{"formula": "hexagonal Mg₃ScN₃", "sg": "P6₃/mmc", "xc": "r²SCAN", "E_f [eV atom⁻¹]": -1.19}
{"formula": "orthorhombic MgTa₂O₅", "sg": "Pca2₁", "xc": "r²SCAN", "density ρ [g/cm^3]": 8.62, "energy above the convex hull of competing phases [meV per atom]": 15, "cohesive energy per atom [eV atom⁻¹]": 6.94}
{"formula": "tetragonal BeGaSiP₃", "sg": "I4̄2d", "xc": "r2SCAN+rVV10", "E_f [eV atom⁻¹]": -0.46}
{"formula": "orthorhombic SrW₅Si₃", "sg": "Pmma", "xc": "r²SCAN", "E_f [eV atom⁻¹]": -0.16}
{"formula": "tetragonal CaYCo₂N₂", "sg": "P4̄m2", "xc": "r²SCAN", "density ρ [g/cm^3]": 5.19, "energy above the convex hull of competing phases [meV per atom]": 163, "cohesive energy per atom [eV atom⁻¹]": 5.05, "density of states at the Fermi level [per eV per atom]": 0.30}
{"formula": "monoclinic Ba₂VO₄", "sg": "P2₁/c", "xc": "r2SCAN+U", "remark": "the magnetic order is undecided", "net magnetic moment μ [μB per atom]": 0.14}
{"formula": "orthorhombic Ti₂Zn₃Si", "sg": "Cmcm", "xc": "GGA-PBEsol", "E_f [eV atom⁻¹]": -0.39}
{"formula": "monoclinic NiPd₈B", "sg": "C2/m", "xc": "GGA-PBEsol", "density ρ [g/cm^3]": 11.28, "energy above the convex hull of competing phases [meV per atom]": 33, "density of states at the Fermi level [per eV per atom]": 0.80}
{"formula": "trigonal ordered AlGe₀.₇₅Si₀.₂₅Se", "sg": "P3m1", "xc": "HSE", "calculated band gap [eV]": 0.68}
{"formula": "monoclinic V₆SiC₃", "sg": "P2₁/m", "case": "(101̄) surface plane", "xc": "r²SCAN", "surface energy per unit area [J/m2]": 2.27}
{"formula": "ε-TiO", "xc": "r²SCAN", "density ρ [g/cm^3]": 5.17, "energy above the convex hull of competing phases [meV per atom]": -70, "cohesive energy per atom [eV atom⁻¹]": 6.57, "density of states at the Fermi level [per eV per atom]": 0.09, "measured": "TiO (phase not stated): density 4.888 g/cm³ (298 K), cohesive energy 6.44 eV per atom"}
{"formula": "orthorhombic BaSi2", "sg": "Pnma", "xc": "diffusion Monte Carlo on cohesion (with LDA's fixed nodes)", "DMC cohesive energy [eV atom⁻¹]": 4.07}
{"formula": "AgSbO3", "sg": "Fd-3m", "xc": "r2SCANh", "V/N [Å3/atom]": 13.5, "measured": "volume 13.44 Å³/atom (298 K, diffraction)"}
{"formula": "monoclinic AuZn₂Bi", "sg": "P2₁/m", "xc": "r2SCAN+rVV10", "E_f [eV atom⁻¹]": -0.12}
{"formula": "orthorhombic SrMo₂O₇", "sg": "Ama2", "xc": "r²SCAN", "V/N [Å3/atom]": 16.8}
{"formula": "monoclinic AuBO₂", "sg": "P2₁", "xc": "r²SCAN", "V/N [Å3/atom]": 10.9}
{"formula": "tetragonal Ba₂Fe₃CdAs₄", "sg": "P4/nmm", "xc": "r²SCAN", "maximum local magnetic moment [Bohr magnetons]": 2.94, "magnetisation μ0M [T]": 0.00, "absolute DOS spin polarization at EF [%]": 0.00, "E(lowest non-FM order) − E(FM) [meV per magnetic atom]": -318}
{"formula": "orthorhombic AlGe₄", "sg": "Pmma", "xc": "r²SCAN", "V/N [Å3/atom]": 21.5}
{"formula": "monoclinic Ti₆CN₃", "sg": "P2₁/m", "xc": "r2SCAN+DMFT at 600 K with a fixed double counting, paramagnetic", "DMFT spectral gap in the paramagnetic state [eV]": 0.0, "correlation-induced mass enhancement calculated with DMFT": 1.15, "coefficient of the T-linear electronic heat capacity per formula unit in DMFT [mJ/(mol K²)]": 10.3, "largest instantaneous local magnetic moment along one axis from DMFT [Bohr magnetons]": 1.54, "max. long-lived local moment mz (DMFT, PM phase) [Bohr magnetons]": 0.10}
{"formula": "NaBa2BrO6", "sg": "Fm-3m", "xc": "r²SCAN", "net magnetic moment μ [μB per atom]": 0.00}
{"formula": "cubic VRu₄Si₃", "sg": "Im3̄m", "case": "double counting: fixed, bands: pbesol, kelvin: 600", "xc": "PBEsol+DMFT at 600 K with a fixed double counting", "minimum of the magnetic-ion character at the VBM and at the CBM (DMFT, 0 if gapless or if the gap is set by a wide band) [%]": 0.00}
{"formula": "Cu3In3Ga2P2S6", "sg": "I-42m", "xc": "r2SCAN+rVV10", "net magnetic moment μ [μB per atom]": 0.00}
{"formula": "triclinic Bi₂NbO₅", "sg": "P1̄", "xc": "r2SCAN+rVV10", "V/N [Å3/atom]": 15.2}
{"formula": "hexagonal YMg₃N₃", "sg": "P6₃/mmc", "xc": "r²SCAN", "V/N [Å3/atom]": 13.3}